Relaxed structures from a DFT study of Ge on Te's site in Bi2Te3 (R-3m)

They can include metastable forms and reference structures, such as a clean host or a free molecule. Learned potentials proposed many of the starting structures, and made any amorphous part.

A periodic cell (Bi38GeTe56), relaxed in r2SCAN+rVV10:
95
Lattice="-4.3949 10.1496 -10.4599 -15.3822 3.8061 0 -4.3949 12.687 10.4599" pbc="T T T"
Te -19.773 13.959 -10.384
Bi -13.158 12.73 -8.386
Bi -8.775 12.706 -8.369
Bi -6.593 8.944 -8.292
Bi -17.578 12.798 -8.304
Te -10.99 11.427 -6.68
Te -13.134 15.25 -6.706
Te -8.775 15.256 -6.699
Te -15.358 11.448 -6.627
Te -6.578 11.483 -6.613
Te -17.531 15.303 -6.65
Te -4.388 7.849 -6.4
Ge -4.383 9.842 -4.433
Te -6.605 6.244 -3.795
Te -17.545 10.038 -3.809
Te -8.788 10.152 -3.822
Te -15.354 13.965 -3.821
Te -10.983 6.334 -3.72
Te -13.15 10.142 -3.727
Te -10.98 13.977 -3.714
Te -6.578 14.008 -3.717
Te -17.576 17.778 -3.737
Te -13.171 17.767 -3.729
Te -8.803 17.808 -3.726
Bi -6.341 8.88 -2.473
Bi -17.772 12.695 -2.489
Bi -8.767 12.624 -2.078
Bi -13.178 5.078 -1.998
Bi -8.788 5.084 -1.979
Bi -4.358 5.059 -2.002
Bi -15.339 8.89 -2
Bi -10.937 8.873 -2.011
Bi -13.209 12.689 -2.027
Bi -15.4 16.477 -2.032
Bi -11.005 16.524 -2.003
Bi -6.611 16.592 -2.032
Bi -17.52 20.348 -2.05
Bi -13.143 20.295 -1.987
Bi -8.769 20.33 -1.969
Bi -19.776 16.684 -1.908
Te -6.578 3.794 0.019
Te -2.189 3.803 0.015
Te -13.165 7.613 0.019
Te -8.74 7.633 0.001
Te -4.378 7.612 -0.034
Te -15.387 11.432 0.002
Te -10.969 11.435 0.008
Te -6.582 11.393 -0.022
Te -17.579 15.188 -0.025
Te -13.179 15.23 0.026
Te -19.769 18.992 -0.046
Te -15.373 19.018 0.016
Te -17.584 22.811 0.028
Te -11.005 3.788 0.05
Te -8.78 15.278 0.094
Te -10.968 19.056 0.082
Te -21.97 22.846 0.065
Te -13.163 22.826 0.055
Bi -10.878 6.423 1.999
Bi -6.542 6.384 1.99
Bi -4.404 10.115 2.01
Bi -17.605 10.18 1.986
Bi -13.266 10.187 1.984
Bi -6.581 13.823 2.03
Bi -15.41 13.942 2.036
Bi -8.77 17.607 2.044
Bi -17.559 17.675 2.018
Bi -15.346 6.382 2.11
Bi -8.811 10.131 2.062
Bi -11.03 13.908 2.077
Bi -13.177 17.759 2.065
Bi -15.395 21.557 2.071
Bi -19.778 21.638 2.164
Te -15.392 8.924 3.768
Te -10.986 8.893 3.754
Te -6.579 8.875 3.759
Te -17.593 12.683 3.755
Te -13.217 12.675 3.779
Te -8.786 12.663 3.779
Te -19.76 16.437 3.759
Te -6.579 16.42 3.771
Te -15.389 16.477 3.774
Te -10.989 16.456 3.788
Te -17.581 20.26 3.768
Te -13.206 20.297 3.806
Te -15.372 11.444 6.722
Te -10.936 11.426 6.721
Te -6.566 11.412 6.745
Te -17.572 15.226 6.742
Te -8.771 15.196 6.74
Te -19.761 19.024 6.739
Te -13.172 15.224 6.753
Bi -15.369 13.972 8.462
Bi -10.963 13.953 8.469
Bi -6.572 13.954 8.462

A periodic cell (Bi38GeTe56, charge +2), relaxed in r2SCAN+rVV10:
95
Lattice="-4.3949 10.1496 -10.4599 -15.3822 3.8061 0 -4.3949 12.687 10.4599" pbc="T T T"
Te -4.41 10.151 -10.441
Bi -8.924 12.739 -8.519
Bi -13.216 12.691 -8.396
Bi -17.593 12.752 -8.427
Te -15.412 11.436 -6.664
Te -11.01 11.425 -6.716
Te -17.593 15.241 -6.668
Te -13.205 15.237 -6.707
Te -8.806 15.22 -6.711
Te -4.426 7.71 -6.615
Te -6.539 11.366 -6.616
Ge -4.56 10.06 -5.155
Te -6.58 6.342 -3.797
Te -13.155 10.133 -3.753
Te -8.778 10.142 -3.8
Te -10.966 13.963 -3.761
Te -11.003 6.349 -3.747
Te -17.577 10.146 -3.728
Te -15.415 13.937 -3.723
Te -6.581 13.97 -3.715
Te -17.618 17.757 -3.72
Te -13.203 17.753 -3.744
Te -8.816 17.782 -3.747
Bi -6.328 9.003 -2.441
Bi -8.814 5.145 -2.073
Bi -15.36 8.833 -2.066
Bi -8.765 12.618 -2.066
Bi -13.15 12.693 -2.066
Bi -6.621 16.557 -2.055
Bi -13.206 5.061 -2.019
Bi -4.378 5.087 -2.029
Bi -10.96 8.89 -2.014
Bi -15.403 16.484 -2.022
Bi -11.014 16.483 -2.044
Bi -17.552 20.334 -2.045
Bi -13.194 20.285 -2.031
Bi -8.8 20.319 -2.022
Bi -17.476 12.591 -1.886
Bi -19.793 16.656 -1.879
Te -15.422 11.44 -0.066
Te -10.998 3.803 0.018
Te -2.203 3.803 0.002
Te -13.201 7.621 0.009
Te -8.748 7.636 -0.009
Te -4.447 7.624 -0.023
Te -11.009 11.422 -0.004
Te -6.613 11.382 -0.01
Te -17.582 15.218 0.032
Te -13.197 15.213 0.004
Te -8.799 15.234 0.046
Te -19.778 18.991 -0.045
Te -15.4 19.025 0.012
Te -10.999 19.039 0.031
Te -21.981 22.842 0.021
Te -17.602 22.822 0.008
Te -13.187 22.829 0.032
Te -6.593 3.794 0.057
Bi -10.872 6.401 1.917
Bi -8.807 17.596 1.95
Bi -15.36 6.359 2.044
Bi -4.401 10.13 2.038
Bi -17.645 10.154 2.008
Bi -8.783 10.165 2.037
Bi -6.593 13.865 2.042
Bi -13.197 17.744 2.033
Bi -11.042 21.547 1.999
Bi -15.417 21.552 2.043
Bi -6.601 6.376 2.072
Bi -13.141 10.111 2.115
Bi -11.03 13.926 2.057
Bi -15.405 13.968 2.073
Bi -17.572 17.741 2.078
Bi -19.807 21.636 2.122
Te -15.417 8.903 3.737
Te -10.995 16.466 3.749
Te -6.612 16.452 3.734
Te -13.208 20.286 3.744
Te -10.979 8.864 3.768
Te -6.613 8.898 3.775
Te -17.601 12.675 3.758
Te -13.206 12.675 3.781
Te -8.802 12.676 3.768
Te -19.779 16.459 3.771
Te -15.385 16.485 3.784
Te -17.602 20.294 3.776
Te -15.39 11.431 6.712
Te -10.978 11.43 6.7
Te -6.608 11.412 6.718
Te -17.588 15.225 6.722
Te -13.18 15.245 6.728
Te -8.806 15.225 6.719
Te -19.782 18.999 6.697
Bi -15.387 13.958 8.434
Bi -11.007 13.958 8.422
Bi -6.615 13.954 8.423

A periodic cell (Bi38GeTe56, charge +4), relaxed in r2SCAN+rVV10:
95
Lattice="-4.3949 10.1496 -10.4599 -15.3822 3.8061 0 -4.3949 12.687 10.4599" pbc="T T T"
Bi -17.642 12.51 -8.548
Bi -8.826 12.686 -8.418
Bi -13.185 12.777 -8.374
Te -17.637 15.201 -6.914
Te -4.398 7.627 -6.706
Te -15.404 11.447 -6.685
Te -11.004 11.441 -6.681
Te -6.584 11.43 -6.703
Te -8.802 15.228 -6.665
Te -13.189 15.265 -6.674
Ge -17.941 15.032 -4.253
Te -11.006 6.321 -3.775
Te -13.199 10.17 -3.751
Te -8.813 17.791 -3.777
Te -6.635 6.368 -3.747
Te -8.781 10.143 -3.739
Te -17.582 10.17 -3.711
Te -15.457 14.012 -3.717
Te -10.969 13.953 -3.724
Te -6.551 13.956 -3.738
Te -17.572 17.692 -3.714
Te -13.181 17.778 -3.71
Bi -8.849 5.018 -2.066
Bi -4.452 5.115 -2.068
Bi -15.377 8.832 -2.072
Bi -11.05 8.852 -2.095
Bi -6.63 16.504 -2.123
Bi -13.209 5.078 -2.036
Bi -8.75 12.695 -2.034
Bi -10.955 16.511 -2.014
Bi -13.165 20.328 -2.014
Bi -8.806 20.323 -2.036
Bi -6.775 8.798 -1.929
Bi -12.998 12.637 -1.899
Bi -15.288 16.563 -1.884
Bi -17.542 20.519 -1.904
Bi -17.436 12.563 -1.822
Bi -19.783 16.688 -1.808
Te -0.004 0.015 0.001
Te -10.976 3.833 0.009
Te -6.608 3.824 0.032
Te -2.243 3.848 0.005
Te -13.164 7.643 0
Te -4.408 7.618 0.035
Te -8.754 7.661 -0.05
Te -15.413 11.43 -0.027
Te -10.986 11.422 -0.03
Te -6.607 11.432 0.037
Te -13.175 15.23 0.012
Te -8.782 15.233 0.014
Te -19.788 19.019 -0.031
Te -10.986 19.037 0.014
Te -15.381 19.051 0.018
Te -21.97 22.791 -0.004
Te -17.59 22.85 -0.014
Te -13.195 22.861 0.016
Te -17.573 15.236 0.051
Bi -15.571 6.436 1.926
Bi -10.958 6.368 2.034
Bi -8.811 17.739 2.048
Bi -10.996 21.578 2.039
Bi -6.536 6.346 2.075
Bi -13.132 10.113 2.142
Bi -17.619 10.18 2.091
Bi -8.695 10.179 2.135
Bi -4.357 10.178 2.072
Bi -15.37 13.989 2.099
Bi -10.966 13.975 2.071
Bi -6.598 13.967 2.085
Bi -17.553 17.759 2.099
Bi -13.163 17.794 2.065
Bi -15.372 21.602 2.09
Bi -19.771 21.627 2.173
Te -15.397 8.895 3.757
Te -10.96 8.881 3.796
Te -6.576 8.887 3.804
Te -17.575 12.713 3.793
Te -13.169 12.694 3.775
Te -8.789 12.706 3.8
Te -19.776 16.508 3.782
Te -15.364 16.51 3.789
Te -10.988 16.496 3.78
Te -6.599 16.507 3.788
Te -17.566 20.314 3.798
Te -13.18 20.32 3.775
Te -15.367 11.445 6.722
Te -6.601 11.438 6.711
Te -10.983 11.458 6.739
Te -17.607 15.246 6.7
Te -13.196 15.213 6.695
Te -8.793 15.256 6.706
Te -19.787 19.015 6.692
Bi -15.422 13.988 8.395
Bi -10.963 14.008 8.431
Bi -6.613 13.966 8.418

A periodic cell (Bi38GeTe56, charge +3, atomic moments summing to 0.6 μB), relaxed in r2SCAN+rVV10:
95
Lattice="-4.3949 10.1496 -10.4599 -15.3822 3.8061 0 -4.3949 12.687 10.4599" pbc="T T T"
Te -4.41 10.169 -10.443
Bi -17.641 12.579 -8.481
Bi -8.811 12.685 -8.396
Bi -13.193 12.776 -8.363
Te -17.567 15.248 -6.905
Te -4.419 7.632 -6.678
Te -15.408 11.441 -6.664
Te -11.012 11.438 -6.671
Te -6.595 11.424 -6.668
Te -13.209 15.271 -6.681
Te -8.8 15.224 -6.646
Ge -18.01 14.989 -4.285
Te -10.987 6.343 -3.757
Te -6.604 6.387 -3.751
Te -8.766 10.158 -3.754
Te -8.813 17.797 -3.767
Te -17.583 10.176 -3.711
Te -13.164 10.163 -3.736
Te -15.491 13.996 -3.723
Te -10.976 13.957 -3.734
Te -6.563 13.962 -3.732
Te -17.606 17.667 -3.726
Te -13.194 17.779 -3.716
Bi -6.487 8.97 -2.175
Bi -15.356 8.852 -2.064
Bi -10.972 8.866 -2.06
Bi -6.623 16.526 -2.096
Bi -13.191 5.099 -2.024
Bi -8.801 5.087 -2.036
Bi -4.428 5.121 -2.048
Bi -8.756 12.703 -2.035
Bi -10.966 16.516 -2.013
Bi -13.171 20.335 -2.016
Bi -8.796 20.335 -2.028
Bi -13.012 12.641 -1.914
Bi -15.316 16.553 -1.91
Bi -17.547 20.507 -1.929
Bi -17.482 12.57 -1.815
Bi -19.816 16.65 -1.808
Te -10.989 3.821 0.015
Te -6.607 3.824 0.045
Te -2.228 3.842 0.023
Te -4.43 7.629 0.04
Te -13.193 7.651 0.011
Te -8.701 7.694 -0.018
Te -15.422 11.443 -0.015
Te -11.003 11.433 -0.01
Te -6.622 11.422 0.038
Te -13.191 15.233 0.018
Te -8.796 15.241 0.019
Te -19.792 19.013 -0.03
Te -15.396 19.047 0.017
Te -10.999 19.041 0.017
Te -21.978 22.819 0.008
Te -17.598 22.839 -0.017
Te -13.202 22.86 0.023
Te -17.589 15.236 0.067
Bi -10.804 6.47 1.854
Bi -15.519 6.41 1.989
Bi -6.555 6.346 2.096
Bi -17.628 10.177 2.092
Bi -8.721 10.169 2.148
Bi -4.383 10.175 2.084
Bi -15.389 13.991 2.116
Bi -10.985 13.982 2.086
Bi -6.612 13.962 2.078
Bi -17.571 17.761 2.11
Bi -13.181 17.793 2.071
Bi -8.815 17.76 2.059
Bi -15.384 21.598 2.096
Bi -11.003 21.585 2.06
Bi -13.15 10.119 2.157
Bi -19.793 21.628 2.167
Te -15.414 8.903 3.783
Te -10.974 8.873 3.793
Te -6.596 8.89 3.832
Te -17.595 12.713 3.811
Te -13.186 12.703 3.8
Te -8.8 12.72 3.81
Te -19.798 16.512 3.797
Te -15.383 16.518 3.809
Te -11.003 16.508 3.79
Te -6.613 16.505 3.794
Te -17.585 20.318 3.805
Te -13.199 20.317 3.788
Te -6.6 11.445 6.718
Te -15.374 11.457 6.718
Te -10.986 11.467 6.729
Te -17.605 15.261 6.704
Te -13.183 15.256 6.709
Te -8.791 15.265 6.708
Te -19.782 19.026 6.701
Bi -15.405 14.014 8.395
Bi -10.962 14.02 8.434
Bi -6.607 13.981 8.43

A periodic cell (Bi38GeTe56), relaxed in r2SCAN+rVV10:
95
Lattice="-4.3949 10.1496 -10.4599 -15.3822 3.8061 0 -4.3949 12.687 10.4599" pbc="T T T"
Te -4.397 10.151 -10.372
Bi -13.17 12.723 -8.394
Bi -8.789 12.704 -8.377
Bi -6.59 8.956 -8.26
Bi -17.579 12.809 -8.299
Te -10.987 11.421 -6.704
Te -13.139 15.235 -6.732
Te -8.783 15.243 -6.726
Te -17.517 15.303 -6.671
Te -15.355 11.436 -6.646
Te -6.582 11.491 -6.632
Te -4.378 7.911 -6.369
Ge -4.395 9.87 -4.398
Te -6.618 6.251 -3.751
Te -17.552 10.045 -3.779
Te -8.8 10.162 -3.785
Te -15.361 13.977 -3.777
Te -10.995 6.346 -3.674
Te -13.154 10.149 -3.687
Te -10.985 13.99 -3.666
Te -6.597 14.037 -3.675
Te -17.574 17.8 -3.691
Te -13.175 17.786 -3.679
Te -8.808 17.828 -3.686
Bi -6.326 8.884 -2.468
Bi -17.779 12.699 -2.483
Bi -8.765 12.622 -2.06
Bi -13.174 5.085 -1.968
Bi -4.358 5.08 -1.985
Bi -15.335 8.907 -1.976
Bi -10.929 8.878 -1.991
Bi -13.205 12.692 -2.004
Bi -15.393 16.487 -2.005
Bi -11.001 16.543 -1.976
Bi -6.605 16.615 -2.008
Bi -13.133 20.312 -1.962
Bi -8.766 20.344 -1.951
Bi -17.508 20.364 -2.03
Bi -8.788 5.096 -1.947
Bi -19.776 16.708 -1.901
Te -6.581 3.798 0.031
Te -2.191 3.804 0.027
Te -13.172 7.613 0.025
Te -8.76 7.626 0.015
Te -4.385 7.615 -0.022
Te -15.399 11.441 0.011
Te -10.973 11.438 0.013
Te -6.578 11.382 -0.031
Te -17.585 15.19 -0.026
Te -13.181 15.234 0.031
Te -19.774 18.995 -0.044
Te -15.376 19.027 0.022
Te -17.585 22.816 0.032
Te -11.007 3.785 0.062
Te -8.78 15.285 0.098
Te -10.967 19.069 0.096
Te -13.158 22.826 0.067
Te -21.978 22.862 0.075
Bi -10.892 6.412 1.984
Bi -6.558 6.377 1.982
Bi -4.417 10.112 2.001
Bi -17.616 10.167 1.988
Bi -13.28 10.176 1.979
Bi -6.59 13.815 2.023
Bi -15.426 13.939 2.019
Bi -8.779 17.591 2.017
Bi -17.567 17.674 2.01
Bi -15.357 6.373 2.095
Bi -8.823 10.129 2.05
Bi -11.045 13.9 2.073
Bi -13.184 17.758 2.056
Bi -15.406 21.558 2.064
Bi -19.789 21.642 2.154
Te -15.392 8.906 3.742
Te -10.991 8.887 3.722
Te -6.583 8.866 3.727
Te -17.593 12.674 3.723
Te -13.222 12.664 3.748
Te -19.757 16.432 3.729
Te -6.574 16.401 3.733
Te -15.391 16.472 3.741
Te -17.587 20.256 3.738
Te -8.789 12.656 3.755
Te -10.986 16.447 3.753
Te -13.211 20.292 3.783
Te -10.931 11.446 6.765
Te -6.573 11.436 6.787
Te -15.378 11.46 6.758
Te -17.577 15.242 6.785
Te -13.167 15.242 6.802
Te -8.773 15.222 6.788
Te -19.762 19.047 6.793
Bi -15.358 13.979 8.477
Bi -10.945 13.968 8.499
Bi -6.561 13.97 8.49

A periodic cell (Bi20GeTe29), relaxed in r2SCAN+rVV10 with forces of up to 0.13 eV/Å left:
50
Lattice="-10.9873 3.8061 0 -2.1975 6.3435 -10.4599 -2.1975 -8.8809 -10.4599" pbc="T T T"
Bi -8.776 0.011 -18.933
Bi -13.105 0.057 -18.815
Te -10.957 -1.339 -17.134
Te -6.624 -1.276 -17.056
Te -8.828 2.429 -17.128
Te -13.228 2.489 -17.062
Te -4.377 -4.78 -16.719
Ge -4.357 -2.737 -14.82
Te -13.113 -2.586 -14.307
Te -8.791 -2.524 -14.288
Te -10.959 1.298 -14.289
Te -8.77 5.093 -14.263
Te -6.597 1.275 -14.244
Te -13.168 5.078 -14.247
Bi -13.368 0.004 -12.945
Bi -6.446 -3.779 -12.802
Bi -10.94 -3.823 -12.469
Bi -8.834 -0.021 -12.505
Bi -4.459 0.11 -12.456
Bi -10.976 3.823 -12.483
Bi -6.607 3.823 -12.512
Bi -13.144 7.605 -12.524
Te -8.746 -5.097 -10.458
Te -4.365 -5.091 -10.472
Te -4.392 2.395 -10.544
Te -11.011 -1.283 -10.422
Te -6.599 -1.311 -10.429
Te -13.164 2.501 -10.374
Te -8.784 2.483 -10.448
Te -10.991 6.288 -10.439
Te -6.541 6.254 -10.448
Te -2.205 6.278 -10.443
Bi -2.16 0.997 -8.499
Bi -2.206 -6.362 -8.446
Bi -8.857 -2.556 -8.439
Bi -4.453 -2.633 -8.368
Bi -10.957 1.156 -8.366
Bi -6.595 1.154 -8.409
Bi -8.766 5.025 -8.386
Bi -4.339 5.132 -8.176
Te -10.993 3.703 -6.652
Te -2.225 -3.914 -6.635
Te -8.79 -0.106 -6.61
Te -4.398 -0.11 -6.641
Te -6.599 3.714 -6.636
Te -2.165 -1.249 -3.791
Te -4.373 2.515 -3.8
Te -8.735 2.558 -3.757
Bi -6.555 1.25 -2.011
Bi -2.17 1.253 -2.009

A periodic cell (Bi38GeTe56), relaxed in r2SCAN+rVV10:
95
Lattice="-4.3949 10.1496 -10.4599 -15.3822 3.8061 0 -4.3949 12.687 10.4599" pbc="T T T"
Te -4.403 10.156 -10.377
Bi -13.178 12.724 -8.402
Bi -8.802 12.71 -8.388
Bi -17.593 12.817 -8.29
Bi -6.59 8.972 -8.246
Te -15.36 11.429 -6.661
Te -10.994 11.424 -6.709
Te -13.145 15.234 -6.737
Te -8.79 15.249 -6.733
Te -17.513 15.314 -6.678
Te -6.597 11.512 -6.64
Te -4.384 7.975 -6.323
Ge -4.398 9.92 -4.338
Te -6.624 6.253 -3.754
Te -17.557 10.051 -3.781
Te -8.802 10.161 -3.788
Te -15.364 13.978 -3.779
Te -11.002 6.352 -3.679
Te -13.158 10.154 -3.691
Te -10.986 13.994 -3.67
Te -6.603 14.041 -3.689
Te -17.567 17.806 -3.702
Te -13.175 17.786 -3.682
Te -8.81 17.83 -3.688
Bi -6.336 8.883 -2.456
Bi -17.775 12.702 -2.469
Bi -8.768 12.618 -2.068
Bi -13.182 5.089 -1.972
Bi -8.796 5.1 -1.951
Bi -4.364 5.082 -1.991
Bi -15.34 8.91 -1.982
Bi -10.937 8.882 -1.996
Bi -13.205 12.697 -2.007
Bi -15.392 16.488 -2.006
Bi -11.002 16.548 -1.978
Bi -6.604 16.617 -2.012
Bi -13.136 20.315 -1.966
Bi -8.769 20.347 -1.954
Bi -17.51 20.365 -2.033
Bi -19.777 16.688 -1.949
Te -19.775 18.972 -0.067
Te -6.589 3.803 0.023
Te -2.195 3.808 0.022
Te -13.176 7.617 0.02
Te -8.763 7.633 0.007
Te -4.389 7.617 -0.024
Te -15.396 11.441 0.01
Te -10.974 11.443 0.009
Te -6.581 11.386 -0.034
Te -17.587 15.188 -0.032
Te -13.182 15.236 0.029
Te -15.378 19.029 0.018
Te -17.588 22.818 0.024
Te -11.015 3.787 0.058
Te -8.783 15.285 0.095
Te -10.971 19.074 0.093
Te -13.16 22.828 0.064
Te -21.981 22.864 0.066
Bi -10.892 6.416 1.976
Bi -6.565 6.38 1.977
Bi -8.823 10.132 2.045
Bi -4.419 10.115 1.998
Bi -17.62 10.172 1.984
Bi -13.281 10.179 1.978
Bi -6.589 13.815 2.018
Bi -15.43 13.943 2.013
Bi -8.782 17.585 2
Bi -17.569 17.672 1.998
Bi -15.362 6.379 2.086
Bi -11.05 13.9 2.076
Bi -13.186 17.761 2.053
Bi -19.795 21.637 2.135
Bi -15.41 21.561 2.06
Te -15.395 8.91 3.737
Te -10.991 8.888 3.718
Te -6.585 8.868 3.724
Te -17.596 12.678 3.719
Te -13.226 12.666 3.748
Te -19.758 16.435 3.725
Te -6.576 16.405 3.724
Te -15.394 16.475 3.735
Te -10.986 16.452 3.748
Te -17.594 20.255 3.724
Te -8.788 12.657 3.751
Te -13.214 20.295 3.782
Te -10.934 11.448 6.759
Te -6.576 11.439 6.783
Te -15.379 11.461 6.752
Te -17.582 15.246 6.78
Te -13.17 15.246 6.796
Te -8.776 15.223 6.784
Te -19.768 19.052 6.788
Bi -15.361 13.983 8.47
Bi -10.948 13.969 8.495
Bi -6.565 13.972 8.487

A periodic cell (Bi20GeTe29), relaxed in r2SCAN+rVV10:
50
Lattice="-10.9873 3.8061 0 -2.1975 6.3435 -10.4599 -2.1975 -8.8809 -10.4599" pbc="T T T"
Bi -8.798 0.042 -18.92
Bi -13.126 0.1 -18.787
Te -8.862 2.478 -17.15
Te -10.972 -1.303 -17.115
Te -13.218 2.547 -17.086
Te -6.639 -1.222 -17.046
Te -4.391 -4.66 -16.645
Ge -4.421 -2.678 -14.677
Te -13.138 -2.556 -14.312
Te -8.804 -2.491 -14.302
Te -11 1.333 -14.31
Te -6.613 1.339 -14.301
Te -13.178 5.153 -14.295
Bi -13.382 0.019 -12.915
Bi -6.491 -3.77 -12.772
Bi -4.455 0.137 -12.579
Bi -10.961 -3.784 -12.481
Bi -8.844 0.024 -12.539
Bi -10.996 3.868 -12.518
Bi -6.619 3.864 -12.54
Bi -13.158 7.662 -12.531
Te -4.409 2.424 -10.602
Te -4.388 -5.06 -10.473
Te -6.613 -1.254 -10.454
Te -8.806 2.539 -10.477
Te -11.019 6.317 -10.459
Te -8.783 -5.076 -10.441
Te -2.2 -1.286 -10.414
Te -11.028 -1.231 -10.443
Te -6.556 6.285 -10.443
Te -2.217 6.322 -10.443
Bi -8.862 -2.495 -8.466
Bi -2.198 1.027 -8.547
Bi -2.213 -6.321 -8.435
Bi -4.476 -2.589 -8.395
Bi -10.977 1.208 -8.392
Bi -6.608 1.209 -8.441
Bi -8.79 5.068 -8.383
Bi -4.351 5.183 -8.153
Te -2.244 -3.869 -6.652
Te -4.426 -0.068 -6.672
Te -11.04 3.744 -6.677
Te -8.8 -0.053 -6.639
Te -6.62 3.764 -6.635
Te -6.59 -1.194 -3.824
Te -2.173 -1.194 -3.81
Te -4.395 2.546 -3.794
Te -8.739 2.61 -3.762
Bi -6.577 1.278 -2.019
Bi -2.192 1.277 -2.015

A periodic cell (Bi38GeTe56), relaxed in r2SCAN+rVV10:
95
Lattice="-4.3949 10.1496 -10.4599 -15.3822 3.8061 0 -4.3949 12.687 10.4599" pbc="T T T"
Te -4.397 10.153 -10.368
Bi -13.194 12.723 -8.411
Bi -8.827 12.711 -8.407
Bi -6.592 8.993 -8.225
Bi -17.615 12.825 -8.24
Te -8.793 15.249 -6.75
Te -15.363 11.392 -6.682
Te -11.01 11.412 -6.722
Te -6.619 11.545 -6.658
Te -13.146 15.235 -6.744
Te -17.507 15.337 -6.683
Te -4.397 8.181 -6.183
Ge -4.387 10.012 -4.104
Te -17.561 10.037 -3.779
Te -8.804 10.128 -3.795
Te -15.369 13.963 -3.78
Te -17.539 17.822 -3.752
Te -6.636 6.225 -3.745
Te -11.006 6.341 -3.674
Te -13.158 10.143 -3.699
Te -10.983 13.993 -3.682
Te -6.626 14.048 -3.735
Te -13.173 17.789 -3.696
Te -8.803 17.831 -3.686
Bi -6.368 8.847 -2.402
Bi -17.728 12.682 -2.395
Bi -19.772 16.597 -2.156
Bi -8.76 12.593 -2.097
Bi -13.183 5.081 -1.961
Bi -4.357 5.059 -1.995
Bi -15.344 8.896 -1.992
Bi -10.949 8.875 -1.996
Bi -13.19 12.696 -2.024
Bi -15.388 16.483 -2.016
Bi -11.001 16.561 -1.988
Bi -6.581 16.612 -2.004
Bi -13.128 20.314 -1.973
Bi -8.762 20.34 -1.954
Bi -17.522 20.357 -2.028
Bi -8.809 5.084 -1.94
Te -6.575 11.396 -0.065
Te -17.593 15.179 -0.083
Te -19.776 18.895 -0.142
Te -6.603 3.802 0.022
Te -2.196 3.803 0.019
Te -13.176 7.617 0.02
Te -8.767 7.629 0
Te -4.384 7.598 -0.032
Te -15.383 11.424 -0.002
Te -10.97 11.449 -0.008
Te -13.182 15.232 0.003
Te -15.375 19.024 -0.005
Te -17.587 22.814 0.015
Te -11.033 3.773 0.073
Te -8.788 15.29 0.078
Te -10.97 19.078 0.076
Te -13.149 22.82 0.069
Te -21.979 22.853 0.05
Bi -17.584 17.668 1.935
Bi -10.885 6.426 1.964
Bi -6.569 6.375 1.97
Bi -8.813 10.146 2.013
Bi -4.421 10.112 1.961
Bi -17.613 10.172 1.968
Bi -13.272 10.183 1.963
Bi -6.576 13.817 1.958
Bi -15.443 13.948 1.964
Bi -8.783 17.566 1.968
Bi -13.188 17.757 2.025
Bi -15.418 21.552 2.043
Bi -15.359 6.385 2.075
Bi -11.057 13.897 2.063
Bi -19.807 21.597 2.092
Te -15.387 8.918 3.721
Te -10.973 8.899 3.703
Te -6.575 8.879 3.696
Te -17.597 12.687 3.688
Te -13.237 12.679 3.728
Te -8.777 12.667 3.712
Te -19.76 16.435 3.681
Te -10.99 16.448 3.723
Te -6.584 16.398 3.698
Te -15.403 16.472 3.688
Te -17.6 20.231 3.688
Te -13.218 20.284 3.763
Te -15.375 11.466 6.748
Te -6.566 11.437 6.779
Te -10.937 11.45 6.764
Te -13.169 15.242 6.799
Te -8.772 15.205 6.785
Te -17.58 15.25 6.78
Te -19.768 19.032 6.793
Bi -15.364 13.986 8.47
Bi -10.95 13.958 8.498
Bi -6.565 13.956 8.498

A periodic cell (Bi20GeTe29, charge +2), relaxed in r2SCAN+rVV10:
50
Lattice="-10.9873 3.8061 0 -2.1975 6.3435 -10.4599 -2.1975 -8.8809 -10.4599" pbc="T T T"
Bi -13.117 0.126 -19.001
Bi -8.784 0.004 -18.783
Te -11.069 -1.244 -17.141
Te -6.629 -1.226 -17.051
Te -13.249 2.48 -17.083
Te -8.826 2.489 -17.002
Ge -3.976 -3.626 -14.84
Te -8.752 -2.461 -14.304
Te -13.437 -2.173 -14.259
Te -8.821 5.115 -14.263
Te -10.958 1.306 -14.166
Te -6.523 1.359 -14.184
Te -13.214 5.119 -14.197
Bi -6.373 -3.871 -12.914
Bi -8.694 0.027 -12.493
Bi -10.981 3.863 -12.466
Bi -6.654 3.898 -12.487
Bi -13.181 7.699 -12.527
Bi -10.849 -3.799 -12.443
Bi -4.406 0.244 -12.273
Bi -12.96 0.007 -12.228
Te -8.77 -4.975 -10.596
Te -2.258 -8.821 -10.497
Te -4.434 -5.027 -10.436
Te -6.612 -1.266 -10.372
Te -10.967 -1.225 -10.424
Te -8.816 2.545 -10.416
Te -4.43 2.549 -10.446
Te -11.072 6.35 -10.434
Te -6.691 6.405 -10.432
Te -2.209 -1.191 -10.287
Bi -2.208 -6.309 -8.397
Bi -6.633 1.207 -8.395
Bi -8.842 5.084 -8.395
Bi -4.526 5.242 -8.358
Bi -4.431 -2.563 -8.335
Bi -2.201 1.154 -8.342
Bi -10.985 1.299 -8.269
Bi -8.736 -2.526 -8.207
Te -6.654 3.822 -6.659
Te -2.287 3.981 -6.715
Te -2.239 -3.852 -6.592
Te -4.454 -0.048 -6.603
Te -11.021 3.795 -6.557
Te -8.827 -0.03 -6.533
Te -4.497 2.469 -3.867
Te -2.222 -1.176 -3.783
Te -8.802 2.648 -3.793
Bi -6.682 1.284 -2.061
Bi -2.276 1.314 -2.035
